## SnSi2O6 (#5)
LAK results
remark: doubtful: it includes the strain energy of another functional's geometry
formation energy per atom: -2.6 eV/atom

## MoNbS4 (#12)
PBE+D3(BJ) results
unit-cell parameter a: 24.38 angstrom
cell length b: 3.232 angstrom
c-axis length: 5.601 angstrom
density: 4.900 g/cm^3
mean nearest-neighbour distance: 2.416 angstrom
interaxial angle β in the conventional cell: 103.1 deg

## CoScTeSe (#156)
PET-OMat-S (machine-learned potential) results
shear modulus (VRH average): 23.83 GPa
isotropic Young's modulus in the Voigt–Reuss–Hill (VRH) scheme: 62.92 GPa
stiffness matrix element C11: 89.91 GPa
stiffness matrix element C12: 33.21 GPa
stiffness matrix element C13: 45.60 GPa
stiffness matrix element C33: 100.5 GPa

## wurtzite Si0.5Ge0.5(10-10) (#186), 6.8 Å thick hydrogen-passivated film
DFT (PBEsol) results
electron affinity (EA): 3.6 eV

## TiTaAl4 (Amm2), (010) surface, 3.9 Å film
DFT (PBEsol) results
remark: doubtful: it includes the strain energy of another functional's geometry
specific surface energy: 2.1 J/m^2

## SiSn (Amm2), (010) surface, 16.9 Å film, hydrogen-capped
DFT (PBEsol) results
calculated band gap: 0.7 eV

## Si4Ge3C (#215), neutral germanium antisite on the carbon site (Ge_C), periodic cell with 32 atoms
DFT-LDA results
DOS within ~0.4 eV of E_F: 0.069 states/eV per atom

## In2Ni3Sb2 (#8), cobalt-for-nickel substitution (Co_Ni) (next to 3 In, 2 Ni and 3 Sb), 6.67% Co doping
DFT (PBEsol) results
DOS within ~0.4 eV of E_F: 0.523 states/eV per atom

## ruthenium(0001), 12.7 Å thick
WC results
remark: doubtful: it includes the strain energy of another functional's geometry
specific surface energy: 3.0 J/m^2

## PdF2-type magnesium fluoride(001), 9.9 Å thick
DFT (r2SCAN) results
IP: 8.7 eV

## wurtzite InN (P63mc), (10-10) surface, 12.3 Å film
DFT (r2SCAN) results
calculated direct band gap: 0.348 eV
observed: bulk InN (P63mc): band gap 0.7 eV (approximate)

## thallium bismuth sulfide (#166), neutral bismuth antisite on the thallium site (Bi_Tl), periodic cell with 28 atoms
DFT (PBE) results
remark: doubtful
net μ_spin per cell: 0.245 μB
largest on-site spin moment: 0.052 μB

## SnPbSSe(11-20) (#160), 8.5 Å thick
DFT-LDA results
remark: doubtful: it includes the strain energy of another functional's geometry
specific surface energy: 0.5 J/m^2

## γ′-Co3Nb(111), 8.3 Å thick
DFT (PBEsol) results
DOS within ~0.2 eV of E_F: 1.588 states/eV per atom

## MgZnO2, (010) film, about 11 Å thick ({10-10} on the underlying hexagonal axes), with Cd for the outermost Mg
DFT (PBEsol) results
electron affinity (EA): 4.5 eV

## SnHf, (11-20)-oriented film, thickness ≈ 8 Å
DFT (PBEsol) results
DOS within ~0.2 eV of E_F: 0.521 states/eV per atom

## CuPt-ordered Ga2AsSb (R3m), (11-20) surface, 6.2 Å film
MACE-MPA-0 (machine-learned potential) results
specific surface energy: 0.5 J/m^2

## Pb4SnSe5 (I4/mmm)
DFT (r2SCAN) results
remark: doubtful: it includes the strain energy of another functional's geometry
formation energy per atom: -0.6 eV/atom

## Ti2CSi (Pmm2), neutral Si vacancy, under +0.8% of biaxial strain in the (001) plane (on the ordered crystal's own axes), 32-atom cell
DFT (PBEsol) results
DOS within ~0.4 eV of E_F: 0.702 states/eV per atom

## GaNO4 (I-4), Sn substituting for Ga, 1 in 4
PBE+D3(BJ) results
net μ_spin per cell: 1 μB
largest on-site spin moment: 0.312 μB

## sodium trivanadate (#11)
DFT (PBEsol) results
calculated largest energy gap near the Fermi level: 1.603 eV
calculated ε(lowest unoccupied) − ε(highest occupied): 1.603 eV

## Zn3CdMg2O6 (#8)
r2SCAN+D3(BJ)-ATM results
energy of mixing ΔE_mix (reference states: MgZnO2 and CdZnO2, both in space group R3m): -6.609 meV/atom

## YAuZn4 (P6/mmm)
PET-MAD-S 1.6 (machine-learned potential) results
bulk modulus: 88 GPa

## VSSe (P3m1)
DFT (PBEsol) results
remark: doubtful: it includes the strain energy of another functional's geometry
formation energy per atom: -0.8 eV/atom

## rutile vanadium dioxide
PBE+D2 results
DOS within ~0.2 eV of E_F: 0.491 states/eV per atom
near-E_F spin polarization: 91.07 %
largest on-site spin moment: 0.813 μB

## Sb2SSeTe, neutral Se vacancy in a sheet, 35-atom cell
hybrid DFT (HSE06) results
remark: doubtful
IP: 5.3 eV

## Zn12Mg12S11ClSe12 (#156)
DFT (PBE) results
remark: doubtful
largest on-site spin moment: 0.018 μB

## SbVTe4 (#31)
PET-OMAD-S (machine-learned potential) results
bulk modulus: 26 GPa

## LiNaH4N2(010) (#43), 8.4 Å thick
HSEsol results
electron affinity (EA): 1.4 eV

## SnCs2Br2I4(110) (#44), 20.6 Å thick
HSE06@PBE results
calculated direct band gap: 1.400 eV
observed: SnCs2Br2I4 (alloy, Fm-3m): optical gap 1.4 eV (film, UV-vis-NIR absorption edge)

## GeSi7 (Pm), neutral Ge vacancy, 32-atom cell
DFT-LDA results
remark: doubtful
net μ_spin per cell: 0.260 μB
largest on-site spin moment: 0.078 μB

## cubic SrF2 (Fm-3m)
vdW-DF results
electron band mass: 0.51 m_e